We ran r2SCAN+rVV10 on Au2SbF8 in C2/m, no. 12 and found that its N(E_F) is 0.061 per eV per atom.

When MnFe2Br8 in C2/m, no. 12 is calculated with r2SCAN+U+rVV10, the E_above_hull is 43 meV atom⁻¹ and the mass density is 4.03 g/cm^3.

We ran r2SCAN meta-GGA on RbHgF5 in C2/m, no. 12 and found that its ⟨q_Bader⟩(Rb) is 0.94 e, its ⟨q_Bader⟩(Hg) is 1.93 e and its ⟨q_Bader⟩(F) is -0.57 e.

We ran r2SCAN+U on In2UBr2Cl4 in C2/m, no. 12 and found that its Br quadrupolar coupling constant C_Q (absolute value) is 90.8 MHz, its highest pure quadrupole resonance frequency of bromine is 48.6 MHz, its principal EFG component V_zz at the Cl site is -2.90 ×10²¹ V/m², its η_Q(Cl) is 0.47, its Cl quadrupolar coupling constant C_Q (absolute value) is 5.73 MHz and its highest pure quadrupole resonance frequency of chlorine is 2.97 MHz.

We ran HSE06 hybrid DFT on MnAl2Te4 in Fd-3m, no. 227 and found that its computed lowest direct bandgap is 1.21 eV and its computed band gap with SOC is 0.83 eV.

We ran r2SCAN meta-GGA on ruthenium-99 Mössbauer spectra of Ca4Ru6O19 in I23, no. 197 and found that its Ru Mössbauer isomer shift with respect to ruthenium metal is 0.07 mm/s, its signed quadrupole coupling constant (QCC) of Ru is -0.38 mm/s, its principal EFG component V_zz at the Ru site is -4.89 ×10²¹ V/m² and its η_Q(Ru) is 0.20.

We ran r2SCAN+U+rVV10 on MnAlCl6 in C2 and found that its ΔH_f is -1.50 eV atom⁻¹.

When LaBi2Cu2O4S2 in I4/mmm, no. 139 is calculated with r2SCAN+rVV10, the modulus of elasticity in shear is 35.7 GPa, the Young's modulus E is 92.8 GPa, the Poisson ratio (ν) is 0.30, the mass density is 7.41 g/cm^3, the bulk modulus is 73.8 GPa and the A_U is 0.65.

When MgPd3P2 in C2/m, no. 12 is calculated with r2SCAN meta-GGA, the (ρλ)_max (worst transport axis) is 46.7 ×10⁻¹⁶ Ω m².

When La2Cu4InGe3 in P-4m2, no. 115 is calculated with r2SCAN meta-GGA, the imaginary dielectric function ε_2 (interband only) at 3 eV is 14 and the imaginary dielectric function ε_2 (interband only) at 5 eV is 8.0.

We ran r2SCAN+rVV10 on CaMg2Bi2 in P-3m1 and found that its hole effective mass in the ab plane is 0.73 m_e and its m_h* (∥ c) is 0.13 m_e. Measurements on CaMg2Bi2 (P-3m1) find a hole mass of 0.46 m_e (single crystal, density-of-states mass from room-temperature Seebeck and Hall data).

When Ba2AgCuTe2F2 in P-4m2 is calculated with r2SCAN with spin–orbit coupling, the valence-band spin-splitting energy is 0.00 meV, the conduction-band spin splitting is 0.00 meV and the spin-splitting coefficient α for conduction electrons is 0.11 eV Å.

We ran r2SCAN+rVV10 shifted to the HSE06 gap on TlAgMgSe2 in Cmme, no. 67 and found that its refractive index at 589 nm for light polarized along a is 2.98, its refractive index at 589 nm for light polarized along b is 2.96 and its refractive index along the c axis at 589 nm is 3.02.

We ran r2SCAN meta-GGA on Ti4Nb2Bi in C2, no. 5 and found that its principal EFG component V_zz at the Bi site is -12.9 ×10²¹ V/m², its η_Q(Bi) is 0.88, its Bi quadrupolar coupling constant C_Q (absolute value) is 131 MHz and its highest pure quadrupole resonance frequency of bismuth is 20.4 MHz.

When LaMg3Cu8 in R3m, no. 160 is calculated with r2SCAN meta-GGA, the real dielectric function ε_1(633 nm) is -12 and the dielectric loss factor ε″ at 633 nm wavelength is 13.

We ran r2SCAN shifted to the HSE06 gap on Li2NbCl6 in Pnnm, no. 58 and found that its computed offset of the absorption onset above the band gap is 0.06 eV, its E_onset (direct absorption, α = 10/μm) is 4.29 eV, its linear absorption coefficient (direct transitions, 589 nm) is 0.00 per μm and its theoretical maximum power conversion efficiency of a 0.5 μm thick solar cell from direct absorption is 12.0 %.